Calculated properties

Calculations on Cs₅AgCl₄ (I4/mmm) (-1.6% axial strain in the [001] direction) with PET-MAD-S 1.6 (machine-learned potential) yield a strain energy Es of 1.083 meV per atom and an axial stress under uniaxial loading (tensile positive) of -0.514 GPa.
With PET-OMat-S (machine-learned potential), we obtain for Fe₃Al (triiron aluminide) (Fm3̄m) (under biaxial strain of +2.4% in the (111) plane) a volume of 12 A^3/atom.
With DFT (r2SCAN), we obtain for CaInLiS3 (C2/m) a volume of 20 A^3/atom.
Calculations on AgPbBr₃ (Pm) (under biaxial strain of +2.4% in the (001) plane) with hybrid DFT (HSE06) yield a calculated electronic band gap of 3.4 eV.
Experiment gives AgCNS (C2/c) a highest zone-centre phonon of 2150 cm⁻¹ (powder, Raman). With DFT-PBEsol, we obtain for AgCNS (Pnnm) (remark: without LO-TO splitting) a highest-frequency Γ mode without LO–TO splitting of 2144 cm-1.
With PET-OMAD-S (machine-learned potential), we obtain for Ti2HfCN2 (I4/mmm) a C44 of 135.3 GPa, a Poisson's ratio (Voigt–Reuss–Hill average) of 0.232, a polycrystalline longitudinal sound velocity of 7.554 km/s, a speed of sound (shear waves, polycrystal) of 4.463 km/s and a Debye temperature from elastic constants of 675.4 K.
With DFT-PBEsol, we obtain for Zr₂TiAu (P4/mmm) (with the lattice vectors of Zr₂TiCu) an electron-phonon resistivity at 300 K of 52 μΩ cm.
Calculations on Al2BiSbO8 (Immm) with HISS+SOC yield a volume of 10 A^3/atom.
Calculations on TiFeIrZn (F4̄3m) with r²SCAN+rVV10 (remark: doubtful) yield a ΔEf of -0.4 eV/atom.
With DFT (r2SCAN), we obtain for MgGa₂SiN₄ (I4̄2m) a calculated Eg (direct) of 3.539 eV.
With PET-OMAD-S+D3(BJ) (machine-learned potential), we obtain for TlSiS₃ (P3̄1m) (under biaxial strain of +1% in the (0001) plane) a volume of 21 A^3/atom.
Calculations on WMoSe4 (Cm) (at 2 GPa) with rVV10 (remark: without LO-TO splitting) yield a highest-frequency Γ mode without LO–TO splitting of 321 cm-1.
Calculations on Sr₂NiCuP₂ (P6̄m2) with hybrid DFT (HSE06) yield a lowest optical phonon frequency at Γ (imaginary shown as negative) of 93.79 cm-1.
With hybrid DFT (HSE06), we obtain for Ca₂Zn₃SSe₄ (R3m) a calculated Eg (direct) of 2.467 eV.
Calculations on RbIrS2 (R-3m) with DFT-PBEsol yield a C13 of 44.26 GPa, a C33 of 91.94 GPa, a C44 of 38.87 GPa, a Poisson's ratio (Voigt–Reuss–Hill average) of 0.261, a polycrystalline longitudinal sound velocity of 4.434 km/s and a speed of sound (shear waves, polycrystal) of 2.521 km/s.
In experiments on TeO2 (P41212), the volume is 14.70 Å³/atom (diffraction). Calculations on TeO2 (C2/c) with HSE06+D3(BJ) yield a volume of 15 A^3/atom.
With DFT-PBEsol, we obtain for ordered Cs₀.₅Rb₀.₅PF₄ (C2) (with the lattice vectors of CsRbAs₂F₈) a lowest optical phonon frequency at Γ (imaginary shown as negative) of 32.97 cm-1, an average ε∞ of 2.094 and a n_avg (long-wavelength limit, mean over directions) of 1.447.
Calculations on TiNiIrSn (I4̄m2) with hybrid DFT (HSE06) (remark: doubtful: differences from other cells or methods may come from unequal k-meshes, smearings or other settings; without LO-TO splitting) yield a highest-frequency Γ mode without LO–TO splitting of 253 cm-1.
Calculations on ordered Sn₀.₁Ge₀.₉ (R3m) with LAK (remark: doubtful: it includes the strain energy of another functional's geometry) yield a ΔEf of 0.1 eV/atom.
Calculations on WC-type NbN (P-6m2) with SevenNet-l3i5 (machine-learned potential) (remark: without LO-TO splitting) yield a highest-frequency Γ mode without LO–TO splitting of 540 cm-1.
Calculations on LaNi₂P₂ (I4/mmm) with hybrid DFT (HSE06) (remark: without LO-TO splitting) yield a highest-frequency Γ mode without LO–TO splitting of 318 cm-1.
Calculations on Mg2PbSiAs4 (I-4) with DFT-PBEsol (remark: doubtful) yield an electron band mass of 0.07 m_e.
With sX-LDA, we obtain for B₃P₂Sb (P3m1) a calculated electronic band gap of 0.5 eV.
With hybrid DFT (HSE06), we obtain for B2AsSb (R3m) (+0.8% biaxial strain in the (0001) plane) a calculated electronic band gap of 1.3 eV.